First-principles data

GeZnSSe (#187), pressurized to 1.5 GPa / rev-vdW-DF2 / theoretical smallest direct gap: 0.380 eV
molybdenum tin sulfide Mo<sub>3</sub>SnS<sub>8</sub> (#187) / r2SCAN+D3(BJ) / theoretical smallest direct gap: 1.427 eV
indium selenide InSe, freestanding sheet, in-plane ε<sub>xx</sub> = ε<sub>yy</sub> = -0.5% / HSE / theoretical smallest direct gap: 2.378 eV
strontium tin titanium oxide Sr<sub>2</sub>SnTiO<sub>6</sub> (#87), under biaxial strain of -0.5% in the (100) plane / GGA-PBEsol / theoretical smallest direct gap: 3.102 eV
γ-Si<sub>3</sub>N<sub>4</sub>, pressurized to 4 GPa / GFN1-xTB (tight binding) / theoretical smallest direct gap: 4.617 eV [observed: Si3N4 (c (cubic), Fd-3m) at ambient pressure: band gap 4.8 eV]
Zn<sub>3</sub>Mg<sub>5</sub>S<sub>4</sub>Se<sub>4</sub> (#8) / HSE06+D3(BJ) / theoretical smallest direct gap: 3.038 eV
lutetium gallium aluminum oxide LuGa<sub>2</sub>AlO<sub>6</sub> (#146) / revTPSS / theoretical smallest direct gap: 3.535 eV
cadmium zinc telluride CdZn<sub>3</sub>Te<sub>4</sub> (#115) / PBEsol0 / theoretical smallest direct gap: 2.666 eV
Be<sub>2</sub>RbBO<sub>3</sub>F<sub>2</sub> (#155) / HSE06@PBE / theoretical smallest direct gap: 7.670 eV [observed: optical gap 8.18 eV (UV absorption edge)]
h-BN (P63/mmc), -0.8% uniaxial strain along [0001] / LDA (VWN) / theoretical smallest direct gap: 3.356 eV [observed: BN (hexagonal (layered), P63/mmc): smallest direct gap 6.42 eV (film, 300 K, photocurrent excitation spectroscopy)]
gallium aluminum nitride GaAl<sub>3</sub>N<sub>4</sub> (#215) / HSE / theoretical smallest direct gap: 4.643 eV [observed: Al0.75Ga0.25N (alloy, wurtzite, P63mc): band gap 5.25 eV (film, 300 K, deep-UV photoluminescence)]
HfZrO4 (P-4m2), +1.2% biaxial strain in the (001) plane / WC / theoretical smallest direct gap: 4.063 eV